r2SCAN+SOC gives a (110)-oriented fcc Th surface (8.8 Å slab) (remark: doubtful: it includes the strain energy of another functional's geometry) a surface energy γ of 1.36 J/m².

r2SCAN+D3(BJ) gives moncheite (PtTe2) a V/N of 24.8 Å^3/atom. In experiments on it, the volume is 24.43 Å³/atom (diffraction).

PBEsol gives Ag2Nb2N3F3 (No. 5) a calculated largest gap near EF of 1.202 eV and a calculated E_gap (HOMO-LUMO) of 1.202 eV.

PET-OMat-S (machine-learned potential) predicts that a neutral Ta vacancy in TaWMoRu (F-43m) (32-atom cell, from the pure elements) has a defect formation enthalpy ΔHf of 2.00 eV.

HSE06@PBE predicts that an atomically thin sheet of 2H-WTe2 (2-layer) has an ionization potential of 4.78 eV.

PBE gives ordered Mg0.5Zn0.5GeO3 (No. 146) (remark: doubtful) a directionally averaged hole effective mass (harmonic mean) of 2.483 m_e.

LDA gives the point defect Vac_Zr[0] (site 1 of 2) in ordered Hf0.25Zr0.75O2 (No. 111) (supercell of 24 atoms) a M_tot per cell of 4 μB and a highest spin magnetic moment among all atomic sites of 0.664 μB.

MACE-MPA-0 (machine-learned potential) predicts that NiAuCu2In2 (P3m1) has a V/N of 15.8 Å^3/atom.